Crystal  Symmetry  Case  measured  Method  Remark  Result
AgSr<sub>2</sub>P  R-3m  -  -  DFT-PBEsol  -  volume 31.6 Å³/atom
Na<sub>6</sub>OTe<sub>2</sub>  P-3m1  -  -  PET-OMat-S (machine-learned potential)  -  elastic constant C44 15.45 GPa; Poisson's ratio (Hill average) 0.255; longitudinal speed of sound in a polycrystal 3.752 km/s; transverse speed of sound in a polycrystal 2.152 km/s; elastic Debye temperature 246.9 K
Cd8S7O  P3m1  -  -  WC  -  volume 23.6 Å³/atom
Al<sub>2</sub>AgCuO<sub>4</sub>  P-6m2  m/n superlattice, m = 1, n = 1  -  DFT-PBEsol  -  electron effective mass 0.70 m_e
Cu<sub>2</sub>AgFrTeSe  Cm  m/n superlattice, m = 1, n = 1  -  PET-MAD-S 1.6+D3(BJ) (machine-learned potential)  doubtful: it relaxed to a cell whose proportions differ from the given one's by over 8%  formation energy -0.31 eV/atom
OsCsF<sub>6</sub>  R-3  -  -  r2SCAN+D3(BJ)-ATM  -  magnetic moment 0.38 μB/atom
ordered Hg<sub>0.25</sub>Zn<sub>0.75</sub>Se  Amm2  -  -  DFT-r2SCAN  without LO-TO splitting  highest zone-center phonon 215 cm-1
HgMnSeTe  Cm  -  -  DFT-PBEsol  -  bulk modulus 44 GPa
Nb<sub>3</sub>Ta<sub>2</sub>HfC<sub>6</sub>  P4mm  -  -  PET-MAD-S 1.6 (machine-learned potential)  -  elastic constant C44 107.5 GPa; Poisson's ratio (Hill average) 0.243; longitudinal speed of sound in a polycrystal 6.482 km/s; transverse speed of sound in a polycrystal 3.775 km/s; elastic Debye temperature 554.1 K
SnInCu<sub>6</sub>  P-6m2  -  -  r2SCAN+SOC  -  volume 13.9 Å³/atom
TiTa<sub>3</sub>Zr<sub>4</sub>Ge<sub>4</sub>  I-42m  -  -  DFT-r2SCAN  -  density of states within about 0.4 eV of the Fermi level 0.486 states/eV per atom
Ti<sub>2</sub>NbHfN<sub>4</sub>  Cmmm  -  -  TM  -  theoretical band gap 0.00 eV
ZnHg<sub>3</sub>CdS<sub>5</sub>  R3m  -  -  MACE-MPA-0 (machine-learned potential)  -  volume 25.5 Å³/atom
IrVZr  Imma  -  -  DFT (LDA)  -  theoretical band gap 0.00 eV
cubic SnNb<sub>3</sub>  -  uniaxial [111] strain of -1%  unstrained SnNb3 (Cr3Si type, Pm-3n): density 8.92 g/cm³ (from X-ray cell, X-ray density); unstrained SnNb3 (Pm-3n): a = 5.29 Å (X-ray diffraction)  DFT-r2SCAN  -  lattice constant a 5.302 Å; density 8.857 g/cm³; mean distance to the nearest neighbour 2.729 Å; shortest distance from Nb to its first shell of neighbours 2.651 Å; longest distance from Nb to its first shell of neighbours 3.295 Å; mean transverse strain 0.436 %
ZnLiPd<sub>4</sub>Ca<sub>4</sub>  C2/m  -  -  PET-OMat-S (machine-learned potential)  -  bulk modulus 51 GPa